Ni-Au-In compound Ni2AuIn (space group I-4m2) | MACE-MPA-0 (machine-learned potential) | mean atomic volume 15 Å3/atom
Li2BaAs2 (space group I4/mmm) | PET-MAD-S 1.6 (machine-learned potential) | mean atomic volume 22 Å3/atom
NiCu4Al2 (space group R3m) | EAM (force field) | mean atomic volume 13 Å3/atom
yttrium scandium gallium nitride Y2ScGaN4 (space group C2/m) | r²SCAN | mean atomic volume 13 Å3/atom
La-Zn compound LaZn4 (space group Cmcm) | r²SCAN | mean atomic volume 19 Å3/atom; vs measured: volume = 20.01 Å³/atom (296 K, diffraction)
Ta-Mn-Cd compound TaMn4Cd (space group F-43m) | MACE-MPA-0 (machine-learned potential) | mean atomic volume 13 Å3/atom
barium molybdenum oxide BaMo2O6 (space group P-31m) | r²SCAN | mean atomic volume 15 Å3/atom
ZnMg4S3Se2 (space group Cm) | r²SCAN | mean atomic volume 23 Å3/atom
Lu2KRbP2O (space group I4mm) | GGA-PBEsol | mean atomic volume 24 Å3/atom
AuLaSrSTe2 (space group Cmcm) | GGA-PBEsol | mean atomic volume 28 Å3/atom
magnesium orthogermanate (Mg2GeO4) (space group Cmc21) | GGA-PBEsol | mean atomic volume 9 Å3/atom; vs measured: Mg2GeO4 (Fd-3m): volume = 10.01 Å³/atom (diffraction)
SrCaAuP (space group Cm) | HSE | mean atomic volume 30 Å3/atom